Nitrogen incorporated on the carbon sublattice (next to 4 Si) in ordered Ge0.5SiSn0.5C (Pmm2) (1 in every 8 substituted) was studied in DFT (r2SCAN), where its lattice constant a equals 3.122 Å, its lattice constant b equals 11.81 Å, its lattice constant c equals 4.802 Å, its mean distance from the doped site to its 4 nearest neighbours equals 1.966 Å and its change in volume per atom equals -0.222 %.
Hf3S4Te2 (P-3m1) was studied in N12, where its density of states within about 0.4 eV of the Fermi level equals 0.233 states/eV per atom.
Iron incorporated on the vanadium sublattice in Ca1 Mn3 O12 V4 (Im-3) (1 in every 8 substituted) was studied in hybrid DFT (HSE06) (remark: doubtful: the run may have ended in a false, metastable or unconverged electronic or spin state), where its density of states within about 0.4 eV of the Fermi level equals 0.090 states/eV per atom and its spin polarisation near the Fermi level equals 99.89 %.
Within N12, the (110) face of Nb1 Sc2 Zn1 (P4/mmm) (8.7 Å thick) is found to have a density of states within about 0.2 eV of the Fermi level of 1.222 states/eV per atom.
A film, in (010) orientation, of Ge1 Mn2 O4 (ca. 14 Å thick, outermost manganese exchanged for cobalt) was studied in DFT (r2SCAN), where its largest spin moment on one atom equals 4.324 μB.
Within DFT-PBEsol, potassium incorporated on the sodium sublattice in double perovskite Cs2NaLaCl6 (1 in every 4 substituted) is found to have a computed widest gap near the Fermi level of 4.992 eV and a computed gap between filled and empty levels of 4.992 eV.
Within DFT-PBEsol, the neutral indium vacancy in Ca3 Ge1 In3 Pd2 (P31m) (27-atom simulation cell) is found to have a density of states within about 0.4 eV of the Fermi level of 0.445 states/eV per atom.
A neutral Sn-on-Se antisite (next to 3 Ge and 3 Sn) in Sn3Ge4Se2Te5 (Cm) (42-atom cell) was studied in DFT (r2SCAN), where its computed gap between filled and empty levels equals 0.000 eV.
Ag1 Pt1 Ru2 (R3m) was studied in DFT-PBEsol, where its formation energy equals 0.1 eV/atom.
The neutral magnesium vacancy in Cu2 La1 Mg1 Si2 (C2/m) (24-atom simulation cell) was studied in DFT (r2SCAN), where its density of states within about 0.4 eV of the Fermi level equals 0.429 states/eV per atom.
Within HSEsol, Cd4 Mg2 S3 Se2 Te1 (Cm) (remark: doubtful: it includes the strain energy of another functional's geometry) is found to have an energy of mixing from Mg2Cd4Se5Te and Mg2Cd4S5Te in the Cm structure of -1.530 meV/atom.
Within DFT (r2SCAN), nitrogen incorporated on the oxygen sublattice in Cl1 H2 Li1 O1 (Pmma) (1 in every 8 substituted) (remark: doubtful) is found to have a largest spin moment on one atom of 0.307 μB.
The (11-20) surface of RuTlF6 (R-3m) (7.7 Å film) was studied in SCAN+rVV10, where its electron affinity equals 6.5 eV.
Cu1 In4 Pd2 (R-3m) was studied in HSEsol, where its computed band gap equals 0.0 eV.
Cd3 Mg3 S2 Se4 (Cm) was studied in hybrid DFT (HSE06), where its computed widest gap near the Fermi level equals 2.625 eV and its computed gap between filled and empty levels equals 2.625 eV.
V2 Zr1 (P63/mmc) was studied in r²SCAN+D3(BJ)+SOC, where its volume equals 16 Å³/atom. When V2 Zr1 (Fd-3m) is measured, the volume is 17.01 Å³/atom (diffraction).
Ga1 Ir2 Mn3 Pt10 (Pmm2) (closely spaced dopants) was studied in r²SCAN+rVV10 (remark: doubtful: it includes the strain energy of another functional's geometry), where its interaction energy of the pair (negative for attraction) equals -0.072 eV.
Within TASK, the (100) face of Gd1 Rb1 Te4 (P4/nbm) (13.5 Å thick) is found to have a magnetic moment of 1.2 μB/atom.
Bi2 In3 Sb1 Te9 (Cm) was studied in DFT (LDA) (remark: doubtful: it includes the strain energy of another functional's geometry), where its formation energy equals -0.2 eV/atom.
Within DFT (r2SCAN), La1 O6 Sb1 Sn1 (P312) is found to have a formation energy of -2.4 eV/atom.
Tin incorporated on the aluminum sublattice (site 1 of 3) in Al8 Co1 Hf2 (Cmmm) (1 in every 24 substituted) was studied in DFT-PBEsol, where its density of states within about 0.4 eV of the Fermi level equals 0.385 states/eV per atom.
The (110) face of Al2 Ba1 Pd1 Pt1 (Cmme) (8.9 Å thick) was studied in HISS, where its computed band gap equals 0.0 eV.
The (010) surface of La6BiSe5 (C2/m) (19.5 Å film) was studied in DFT (r2SCAN), where its surface energy equals 0.9 J/m2.
Within hybrid DFT (HSE06), Tl substituting for Cd in BaCdS2 (Pnma) (1 in 8) is found to have a computed widest gap near the Fermi level of 1.230 eV and a computed gap between filled and empty levels of 0.000 eV.